Pb4SnTe5 (space group C2/m) by DFT (LDA) => volume 31.8 Å³/atom
LuO4Ta (space group P2/c, No. 13) by DFT-r2SCAN => volume 11.9 Å³/atom; vs measured: volume = 11.92 Å³/atom (diffraction)
NSc (space group P-6m2, No. 187) by DFT (LDA) => volume 11.1 Å³/atom; vs measured: NSc (Fm-3m): volume = 11.46 Å³/atom (diffraction)
ordered SrInAlTe2.5Se1.5 (space group P1, No. 1) by DFT-r2SCAN => volume 33.3 Å³/atom
CaPdGa2Sn (space group Fmm2) by WC => volume 21.0 Å³/atom
Ag3CuGe2S4Te2 (space group P1, No. 1) by r2SCAN+D3(BJ) => volume 23.5 Å³/atom
TaRuCo (space group P63/mmc), at 6 GPa by DFT-PBEsol => volume 13.2 Å³/atom
AuCaSbSr (space group I-4m2, No. 119) by N12-SX => volume 28.4 Å³/atom
MgN2Zr (space group R-3m, No. 166) by DFT-PBEsol => volume 11.3 Å³/atom
Ba4N2HBr (space group R-3m) by MACE-MPA-0 (machine-learned potential) => volume 27.4 Å³/atom
ordered NbAs0.5P0.5 (space group Pc, No. 7) by DFT-PBEsol => volume 16.4 Å³/atom
AlPtSi (space group F-43m, No. 216) by PBEsol+SOC => volume 16.2 Å³/atom
MgCu4Sn (space group F-43m), +2% biaxial strain in the (001) plane by r2SCAN+rVV10 => volume 14.4 Å³/atom
Ba3S6Ti2 (space group I4/mmm, No. 139) by DFT-PBEsol => volume 24.6 Å³/atom
CuGaInKTe4 (space group I-4, No. 82) by r2SCAN+rVV10+SOC (remark: doubtful: it relaxed to a cell whose proportions differ from the given one's by over 8%) => volume 31.7 Å³/atom
cubic Na3Sb (space group Fm-3m, No. 225), +0.5% uniaxial deformation along [001] by DFT-PBEsol => volume 25.7 Å³/atom; vs measured: unstrained Na3Sb (P63/mmc): volume = 29.48 Å³/atom (diffraction)